r²SCAN predicts that ordered Ge0.5Si0.5O2 in Pmma, No. 51 has a lattice parameter a of 5.390 Å, a b-axis lattice constant of 5.416 Å, a c lattice constant of 7.704 Å, a volumetric mass density of 2.432 g/cc and a mean nearest-neighbour distance of 1.640 Å.

LDA predicts that V3FeSi4 in R3, No. 146 has a density of states within about 0.2 eV of the Fermi energy of 0.676 states/eV per atom.

SevenNet-l3i5 (machine-learned potential) predicts that ordered SnS0.8Se0.2 in C2/m, No. 12 has an average volume per atom of 25 Å³/atom.

vdW-DF-cx predicts that WTi2SnS8 in C2/m (+2% uniaxial strain along [001]) has a density of states within about 0.4 eV of the Fermi energy of 0.388 states/eV per atom.

revPBE gives Pd2PtNiGe2 in P-6m2, No. 187 a density of states within about 0.2 eV of the Fermi energy of 0.507 states/eV per atom.

revPBE gives Au4CuAgSn6 in P3m1 a density of states within about 0.4 eV of the Fermi energy of 0.333 states/eV per atom.

PET-OMAD-S (machine-learned potential) gives CoAgAl in I4mm, No. 107 an average volume per atom of 13 Å³/atom.

Measurements on LiO (P63/mmc) find a volume of 8.37 Å³/atom (diffraction). GGA-PBEsol predicts that hexagonal LiO in P63/mmc has an average volume per atom of 8 Å³/atom.

HSE06 gives ScGa2BN4 in Pm, No. 6 a theoretical minimum direct energy gap of 3.409 eV.

PET-OMAD-S (machine-learned potential) predicts that CdPbSSe in R3m, No. 160 has an average volume per atom of 24 Å³/atom.

r²SCAN predicts that an ultrathin sheet of iron(II) telluride (FeTe) (remark: doubtful) has a density of states within about 0.2 eV of the Fermi energy of 0.557 states/eV per atom and a spin polarisation of the electronic states near the Fermi level of 45.70 %.

GGA-PBEsol predicts that EuCd in R-3m, No. 166 has a volumetric mass density of 7.370 g/cc, a mean nearest-neighbour distance of 3.313 Å, a lattice parameter a of 3.678 Å, a c lattice constant of 15.26 Å and an average of the 6 shortest interatomic distances from the Eu site of 3.313 Å.

PET-OMAD-S (machine-learned potential) gives ordered Ta0.5Nb0.5WMo in Amm2, No. 38 (-1% uniaxial strain along [010]) an average volume per atom of 16 Å³/atom.

PBE+U gives AuFeF4 in I4/mcm, No. 140 a net magnetization of 0.0 μB/atom.

PW91 gives Ag2In in P63/mmc, No. 194 (remark: doubtful: it includes the strain energy of another functional's geometry) an E_f of 0.0 eV per atom.

As measured, NbN (Fm-3m) has a volume of 10.50 Å³/atom (diffraction). GGA-PBEsol gives δ-niobium mononitride an average volume per atom of 10 Å³/atom.

Experiment gives WO3 (P21/c) a bulk modulus of 27 GPa. GGA-PBEsol predicts that cubic tungsten(VI) oxide has an incompressibility of 247 GPa.

GGA-PBEsol gives CaLa2S4 in I-42d (-2% biaxial strain in the (001) plane) (remark: without LO-TO splitting) a highest-frequency Γ mode without LO–TO splitting of 300 1/cm.

GGA-PBEsol predicts that ordered Cd0.25Mg0.25Zn0.5Se in P-42m, No. 111 (+0.8% biaxial strain in the (110) plane) has an average electron effective mass of 0.10 mₑ.

r²SCAN+D4 predicts that GaAlNSb in R3m, No. 160 (at 4 GPa) (remark: doubtful: the k-mesh, or the interpolation on it, may be too coarse) has a density of states within about 0.2 eV of the Fermi energy of 0.228 states/eV per atom and an average band velocity magnitude at EF of 9.394 10⁵ m/s.

GGA-PBE gives GdAuIn in P-62m (+4.5% shear strain between [11-20] and [0001]) a maximum local spin moment of 6.788 μ_B, a strain energy of 7.626 meV atom⁻¹ and a shear stress component of 2.265 GPa.

GGA-PBEsol predicts that Li2FeCuO4 in I-4m2, No. 119 has an E_f of -1.4 eV per atom.

PBE+U gives KFeHf2F11 in Cm an E_f of -3.7 eV per atom.

GGA-PBEsol gives SnGe2SeTe2 in P3m1, No. 156 a hole conductivity effective mass (directional harmonic mean) of 0.101 mₑ.